Computed values

Cs2LiAlAs2 (space group P-4m2, tetragonal); r²SCAN+rVV10; density: 4.49 g/cm³; energy above competing phases: 66 meV/atom; cohesive energy: 2.91 eV/atom
ZnAl2Te2Se2 (space group C2, monoclinic); hybrid DFT (HSE06); calculated band gap: 2.34 eV
La4IrCd6Sn6 (space group Im-3m, cubic); DFT-PBEsol; net moment: 0.00 μB/atom
TiBrCl (space group R3m); r²SCAN+rVV10; calculated least direct gap: 0.94 eV; calculated band gap with spin-orbit coupling: 0.73 eV
M-type ErTaO4; DFT (r2SCAN); energy of the cheapest swap of two unlike atoms: 2.34 eV
TiRu2Zn2 (space group I4/mmm); DFT (r2SCAN); net moment: 0.00 μB/atom
CoGe2As4 (space group P-3m1, trigonal); RPBE (remark: on (0001)); potential of zero charge in RPBE: 0.24 V; double layer's capacitance in RPBE: 12.4 μF/cm²
Pt3Ag2Au4 (space group P-3m1, trigonal); r²SCAN+rVV10; calculated band gap: 0.00 eV
Mg3BeGa5 (space group P321, trigonal), (01-11) face; DFT (r2SCAN); surface energy: 0.90 J/m2
GaAl3Sb4 (space group P-43m, cubic); DD-RSH-CAM with spin-orbit coupling; calculated band gap: 1.01 eV
Mn15FeV4N20 (space group P4/m), compare: mixture; LDA against the same mixture relaxed again; energy in LDA above the mixture of its competing phases: 63 meV per atom
GaAlO3 (space group R-3, rhombohedral); hybrid DFT (HSE06); calculated band gap: 6.08 eV; vs lab value: GaAlO3 (alloy, R-3c): band gap 6.45 eV (film, XPS energy-loss onset)
In3GaN4 (space group Pmn21, orthorhombic); DFT (r2SCAN); volume: 14.4 Å³/atom
InGa3Sb3As (space group Pmn21, orthorhombic); hybrid DFT (HSE06); energy of formation: -0.26 eV/atom
KSnSiP2 (space group C2/m, monoclinic); r²SCAN+rVV10; net moment: 0.00 μB/atom
TiTcSi (space group Pnma), (210) surface; DFT (r2SCAN); work function: 4.68 eV
AgZn2AlSe4 (space group I-42m, tetragonal); hybrid DFT (HSE06); net moment: 0.00 μB/atom
K4PbSnGe2 (space group I-4, tetragonal); the study of doping limits (r²SCAN+rVV10, against HSE06's band edges); p-type doping limit above the valence-band top: -0.46 eV; n-type doping limit below the conduction-band bottom: -0.28 eV
Ta6NiOs (space group Pm-3, cubic), (312) face, spin polarization neglected; DFT (r2SCAN); work function: 3.87 eV
NiRuAl2 (space group Fm-3m, cubic); r²SCAN, from the Fermi surface; mean plasma frequency: 4.94 eV
YSc2O4 (space group Pnma, orthorhombic); DFT (r2SCAN); energy of formation: -3.61 eV/atom
KTaTeO6 (space group P41, tetragonal); hybrid DFT (HSE06); calculated least direct gap: 3.96 eV; density: 5.46 g/cm³; energy above competing phases: -76 meV/atom
L12 ZrIr3; DFT (r2SCAN); volume: 15.5 Å³/atom; vs lab value: volume 15.29 Å³/atom (diffraction)
Hg2InGa2AlS8 (space group P-4, tetragonal); HSE06+D3; volume: 22.3 Å³/atom